Calculated properties

Task: estimate the RPBE result for a two-dimensional (2D) nanosheet of nickel(II) telluride.
Answer: E_vac − E_F 4.40 eV

Experimentally, Cu2SnS3 (Cc) has a volume of 20.11 Å³/atom (diffraction).
Task: estimate the PBEsol result for dicopper tin trisulfide (Cm, No. 8).
Answer: cell volume per atom 19.6 Å3/atom

As measured, CsPbI3 (Pnma) has a volume of 47.46 Å³/atom (295 K, diffraction).
Q: What does LDA give for alpha-cesium lead triiodide (Pm-3m, No. 221)?
A: The cell volume per atom is 46.6 Å3/atom.

Q: What does rev-vdW-DF2 give for NbWMo2S8 (Pmm2) (+1.6% uniaxial strain along [100])?
A: The maximum distance from Nb to its first-shell neighbors is 2.453 angstrom and the mean transverse strain ε_trans is -0.298 %.